HISS+SOC predicts that tetradymite-type Sb₂SeTe₂ (remark: doubtful: so small a gap may close between the k-points) has a calculated energy band gap of 0.03 eV. As measured, Sb2SeTe2 (R-3m) has a band gap of 0.34 eV (296 K, optical transmission).

BEEF-vdW predicts that Al7P6Sb (space group Cm) (-0.75% uniaxial strain along [010]) has a hole eff. mass (directional harmonic avg.) of 0.361 m_0.

rVV10 predicts that C₆H₅ClN₂O₂ (space group Pc) (2 GPa) has a calculated energy band gap of 1.15 eV.

rev-vdW-DF2+SOC gives HfVBr₆ (space group P3̄1m) (two-up, one-down spin sequence) a calculated energy band gap of 0.36 eV.